Ba2Nb5O9 in P4/mmm, no. 123, under biaxial strain of +2% in the (001) plane by r2SCAN+SOC => atomic volume 14 A^3/atom; vs measured: unstrained Ba2Nb5O9 (P4/mmm): volume 13.29 Å³/atom (diffraction)
Ni2GeS4 in Fd-3m, no. 227, under biaxial strain of -1.5% in the (001) plane by r2SCAN meta-GGA => atomic volume 17 A^3/atom
RbPbCl3 in R-3 by r2SCAN meta-GGA => atomic volume 36 A^3/atom
K2TaCl6 in Fm-3m, -0.5% biaxial strain in the (110) plane by SevenNet-l3i5 (machine-learned potential) => atomic volume 29 A^3/atom; vs measured: unstrained K2TaCl6 (Fm-3m): volume 27.72 Å³/atom (293 K, diffraction)
Hf4CN2 in P1, no. 1 by DFT (PBEsol) => atomic volume 13 A^3/atom
YCr2AlO6 in R3, no. 146 by HSEsol => atomic volume 10 A^3/atom
Fe4PtPdNi2 in Cmmm, no. 65, P = 10 GPa by HSE06 hybrid DFT => atomic volume 12 A^3/atom
ZrS2O6 in P-3m1, no. 164 by SevenNet-l3i5+D3(BJ) (machine-learned potential) => atomic volume 16 A^3/atom
ZrO2 in Pnma, at 3 GPa by DFT (PBEsol) => atomic volume 20 A^3/atom; vs measured: ZrO2 (P21/c) at ambient pressure: volume 11.72 Å³/atom (diffraction)
Hg4ZnSe4Te in Imm2, -2% biaxial strain in the (001) plane by SevenNet-l3i5 (machine-learned potential) => atomic volume 30 A^3/atom
Fe3Co2Pt6Ni in Amm2, no. 38 by PET-OMat-S (machine-learned potential) => atomic volume 13 A^3/atom
HfTi2Te6 in P-31m, -1.2% biaxial strain in the (0001) plane by rev-vdW-DF2 => atomic volume 27 A^3/atom
Zr2Al3Ga in Fmmm, no. 69 by r2SCAN meta-GGA => atomic volume 18 A^3/atom
LiNbO3-type magnesium titanate in R3c, no. 161, uniaxial strain ε = +2.25% along [1-100] by HSE06 hybrid DFT => atomic volume 10 A^3/atom; vs measured: unstrained MgTiO3 (R-3): volume 10.26 Å³/atom (diffraction)
FrAg3S2 in P-3m1, no. 164 by HSE06 hybrid DFT => atomic volume 35 A^3/atom
Nb6FeBi2 in P-62m, no. 189, under biaxial strain of -4.5% in the (11-20) plane by r2SCAN meta-GGA => atomic volume 18 A^3/atom
SrCaRh2In8 in Pmm2, no. 25 by DFT (PBEsol) => atomic volume 23 A^3/atom
FeCoPt in P6_3/mmc, no. 194, P = 4.5 GPa by DFT-LDA => atomic volume 12 A^3/atom
BaNaNiF6 in C2, no. 5 by MACE-MPA-0 (machine-learned potential) (remark: doubtful) => atomic volume 17 A^3/atom
tetragonal rutile tin dioxide, under biaxial strain of +3% in the (100) plane by MACE-MPA-0 (machine-learned potential) => atomic volume 13 A^3/atom; vs measured: unstrained SnO2 (P42/mnm): volume 11.91 Å³/atom (diffraction)
NbNi2 in Fd-3m, no. 227, under biaxial strain of -1.6% in the (001) plane by DFT (PBEsol) => atomic volume 12 A^3/atom
SnGe2SeTe2 in Cm, no. 8, uniaxial strain ε = -0.75% along [010] by r2SCAN meta-GGA => atomic volume 28 A^3/atom
WZnAl2 in Pmm2, no. 25 by PET-OMAD-S (machine-learned potential) => atomic volume 15 A^3/atom
B2 NiTi in Pm-3m, no. 221 by MEAM (force field) => atomic volume 13 A^3/atom; vs measured: NiTi (P21/m): volume 13.73 Å³/atom (diffraction)